First-principles data

Ca3NbO5 in C2/m, no. 12 was studied in DFT (r2SCAN), where its calculated minimum direct band gap equals 0.47 eV.
Within DFT (r2SCAN), La2CuO4 in Cmce is found to have a largest atomic magnetic moment of 0.50 Bohr magnetons, a magnetization of 0.00 T and an energy of the lowest non-ferromagnetic order relative to the ferromagnetic state of -99 meV per magnetic atom. Experiment gives it an ordered moment of 0.6 μB (for Cu, neutron diffraction).
Within r2SCAN+U, KLaFe12O20 in F23, no. 196 is found to have a B_0 of 76 GPa.
Within hybrid DFT (HSE06), CaLu2(NO3)8 in I-4, no. 82 is found to have a heat of formation of -0.9 eV per atom.
Within DFT (r2SCAN), Ga2C in C2, no. 5 is found to have a volume of 16 Å^3/atom.
Within DFT (r2SCAN), the (010) surface of NiB in Cmcm (no spin) is found to have a work function Φ of 5.1 eV.
GaRhO2(SeO3) in Pna21 (no spin) was studied in r2SCAN+U+rVV10, where its calculated electronic band gap equals 1.3 eV.
In4Sb3As in P-43m was studied in r2SCAN+rVV10, where its B_0 equals 49 GPa.
Within DFT (r2SCAN), a (100)-oriented surface of B1 silver(I) bromide is found to have an ionization potential (IP) of 5.7 eV. Experiment gives AgBr (Fm-3m) an ionisation energy of 6 eV (photoemission threshold).
Within r2SCAN+rVV10, the (101) surface of PbCrO4 in P21/c (no spin) is found to have a surface energy σ of 0.3 J/m^2.
A (01-12)-oriented surface of LiSr6Ca4Cr6O26 in P-3, no. 147 was studied in DFT (r2SCAN), where its surface energy σ equals 0.7 J/m^2.
LaNb2Sn2 in Cmcm, no. 63 (NSP calculation) was studied in DFT (r2SCAN), where its density ρ equals 7.38 g/cm3, its cohesion energy equals 5.09 eV per atom and its N(E_F) equals 0.813 per eV per atom.
BaBiSbSe2 in P21/m, no. 11 was studied in PET-MAD, harmonic, on a structure that the potential relaxed and DFT didn't, where its MLIP-predicted lowest ω_opt(Γ) (< 0 if imaginary) equals 8 cm-1, its ML-potential frequency of the top Gamma-point phonon excluding the LO shift equals 177 cm-1, its lowest phonon frequency at cell-doubling wavevectors from a machine-learning potential (negative if imaginary) equals 4 cm-1, its largest imaginary phonon frequency from a machine-learning potential (given as negative, 0 if none) equals 0 cm-1, its highest phonon wavenumber calculated with a machine-learning force field equals 181 cm-1 and its average phonon frequency from a machine-learning interatomic potential equals 96 cm-1.
Within DFT (r2SCAN), ThCr2Si2 in I4/mmm, no. 139 is found to have a modulus of elasticity in shear of 78 GPa and a Young's modulus of elasticity of 191 GPa.
A (101)-oriented surface of Fe2O(O2)2 in Imm2, no. 44 was studied in r2SCAN+U, where its surface energy σ equals 0.2 J/m^2.
Within DFT (r2SCAN), YFe4Al8 in I4/mmm is found to have a magnetization M of 0.5 μB per atom.
Sr2VO4F in P21/c, no. 14 was studied in r2SCAN+rVV10, where its heat of formation equals -3.4 eV per atom.
Zr3PtB3 in P2/m, no. 10 was studied in DFT (r2SCAN) (remark: the magnetic order is undecided), where its largest atomic magnetic moment equals 0.03 Bohr magnetons, its magnetization equals 0.01 T, its Fermi-level spin polarization magnitude equals 6 % and its energy of the lowest non-ferromagnetic order relative to the ferromagnetic state equals 0.0 meV per magnetic atom.
TiCrMnC in P4/nmm, no. 129 was studied in DFT (r2SCAN), where its largest atomic magnetic moment equals 2.87 Bohr magnetons.
Within r2SCAN+U, CoGaGeO5 in P-1 is found to have a volume of 10 Å^3/atom.
Within r2SCAN+rVV10, GaSnO2 in C2/m, no. 12 is found to have a calculated electronic band gap of 0.0 eV.
AgGa2As in Pmm2, no. 25 was studied in r2SCAN+rVV10, where its magnetization M equals 0.0 μB per atom.
Within DFT (r2SCAN), TaW2N5 in P31m, no. 157 is found to have a volume of 11 Å^3/atom.
Ti3Ru3OsSb2 in R3m, no. 160 was studied in DFT (r2SCAN), where its modulus of elasticity in shear equals 101 GPa and its Young's modulus of elasticity equals 260 GPa.
Sr3YScAs4 in Pnma, no. 62 was studied in DFT (r2SCAN), where its magnetization M equals 0.0 μB per atom.
Within r2SCAN+U, CaYTi2O6 in P21, no. 4 is found to have a volume of 11 Å^3/atom.
Within r2SCAN+U, MnAlF7 in C2, no. 5 is found to have a calculated minimum direct band gap of 2.55 eV.
CuFeSc2O5 in P-6m2 was studied in r2SCAN+U, by a search for non-collinear orders, where its net moment μ_net with unconstrained spin directions equals 0.00 μB per formula unit.
LaB2 in P6/mmm, no. 191 was studied in DFT (r2SCAN), where its density ρ equals 6.42 g/cm3, its cohesion energy equals 5.70 eV per atom and its N(E_F) equals 0.587 per eV per atom.
Within r2SCAN+rVV10, NaMgAlIrO6 in R3, no. 146 is found to have a volume of 10 Å^3/atom.
ZnAlCrO4 in Imma, no. 74 was studied in r2SCAN+U, where its heat of formation equals -2.6 eV per atom.
A (10-10)-oriented surface of Zr2GaC in P63/mmc, no. 194 was studied in DFT (r2SCAN), where its surface energy σ equals 1.7 J/m^2.